DFT results

At the r²SCAN level, trigonal La2ScN3 (space group P3, No. 143) shows a volume of 16.5 Å³/atom.
At the r²SCAN level, rhombohedral ScNi4P2(01-18) (space group R-3m, No. 166) (spin-restricted) shows a surface energy of 1.61 J/m2.
According to r²SCAN, orthorhombic ZnGa2SiN4 (space group Pmn21, No. 31) has an energy of formation of -0.81 eV/atom.
At the r²SCAN level, AlWO4 (space group C2/m) shows a volume of 9.9 Å³/atom. Experimentally, AlWO4 (C2/m) has a volume of 9.78 Å³/atom (diffraction).
According to r²SCAN, orthorhombic YZrIrO6 (space group Pca21, No. 29) has a density of 7.21 g/cm³ and a cohesive energy of 6.39 eV/atom.
At the r2SCAN+U level, rhombohedral CuTaF6 (space group R-3, No. 148) shows a net moment of 0.00 μB/atom.
According to r2SCAN+U, monoclinic Na2Ni2(SO4)3 (space group C2/c, No. 15) has an energy of formation of -1.69 eV/atom.
At the r2SCAN+rVV10 level, orthorhombic Zn2GaSbN4 (space group Pmn21, No. 31) shows a net moment of 0.00 μB/atom.
At the r²SCAN level, cubic VW(210) (space group Pm-3m, No. 221) shows a surface energy of 3.43 J/m2.
At the r2SCAN+rVV10 level, monoclinic Y2SbO5 (space group P21, No. 4) shows a net moment of 0.00 μB/atom.
At the r2SCAN+rVV10 level, hexagonal Ti3Cu3Sb4 (space group P63/mmc, No. 194) shows an energy of formation of -0.21 eV/atom.
According to r²SCAN, TaFeAl2 (space group P-1) has a volume of 14.5 Å³/atom.
At the r2SCAN+U level, rhombohedral Fe3VO7 (space group R3, No. 146) shows a bulk modulus of 74 GPa.
According to r²SCAN, triclinic Sr2YPSe6 (space group P-1, No. 2) has a volume of 27.8 Å³/atom.
According to r²SCAN, tetragonal Sr3TaO5 (space group P4/mbm, No. 127) has an energy of formation of -3.01 eV/atom.
At the r²SCAN level, tetragonal FeS (space group I-4m2, No. 119) shows a volume of 18.8 Å³/atom. Experimentally, FeS (P-62c) has a volume of 15.10 Å³/atom (diffraction).
At the r2SCAN+rVV10 level, tetragonal GeAs2Se5 (space group P-421m, No. 113) (spin-restricted) shows an energy of formation of -0.12 eV/atom.
At the r²SCAN level, triclinic YZr4O9 (space group P1, No. 1) shows a shear modulus of 77 GPa and a Young's modulus of 204 GPa.
According to r²SCAN, YScAl2O6 (space group Pmc21) has a density of 4.83 g/cm³, an energy above competing phases of 41 meV/atom and a cohesive energy of 6.82 eV/atom.
At the r2SCAN+rVV10 level, triclinic Ag5SbPON (space group P1, No. 1) shows an energy of formation of -0.39 eV/atom.
At the r²SCAN level, trigonal Au3IrOF4 (space group P-3, No. 147) (remark: the magnetic order is undecided) shows a largest atomic moment of 0.91 μB, a magnetisation of 0.06 T and a size of the spin polarisation at Fermi level of 35 %.
According to r2SCAN+U+V (U and V by linear response), monoclinic MnF3 (space group C2/c, No. 15) (element: Mn) has a largest moment of an atom by r2SCAN+U+V of 3.30 μB.
At the r2SCAN+U level, orthorhombic MnScTiO5 (space group Cmc21, No. 36) (remark: the magnetic order is undecided) shows a net moment of 0.50 μB/atom.
At the r²SCAN level, rhombohedral Sc2Se3(0001) (space group R-3c, No. 167) shows a surface energy of 0.13 J/m2.
According to r²SCAN, rhombohedral BaSm2MnHPO2F2 (space group R3m, No. 160) has a shear modulus of 40 GPa and a Young's modulus of 103 GPa.
According to PBEsol, monoclinic Sc3NbFe6Al2 (space group Cm, No. 8) has an energy of formation of -0.29 eV/atom.
At the r2SCAN+rVV10 level, α-In2Se3 (space group P63mc, No. 186) shows a bulk modulus of 35 GPa. Experiment gives In2Se3 (beta' (monoclinic, layered), C2/m) a bulk modulus of 41.7 GPa (powder, synchrotron XRD in diamond anvil cell).
At the r²SCAN level, tetragonal Li2Co2Pt5Ga3 (space group P4/nmm, No. 129) shows a density of 13.66 g/cm³, a cohesive energy of 4.74 eV/atom and a states at Fermi level of 0.263 per eV per atom.
According to r2SCAN+rVV10, FeNi2Bi (space group Pmna) has a volume of 17.3 Å³/atom.
According to r²SCAN, tetragonal Ti5FePd14 (space group P4/m, No. 83) has a shear modulus of 90 GPa and a Young's modulus of 232 GPa.
According to r²SCAN, orthorhombic GaV12O30 (space group Pmm2, No. 25) has an energy of formation of -2.42 eV/atom.
At the r²SCAN level, VPt2Al3 (space group P-3m1) shows a density of 9.43 g/cm³, an energy above competing phases of 52 meV/atom, a cohesive energy of 5.35 eV/atom and a states at Fermi level of 0.44 per eV per atom.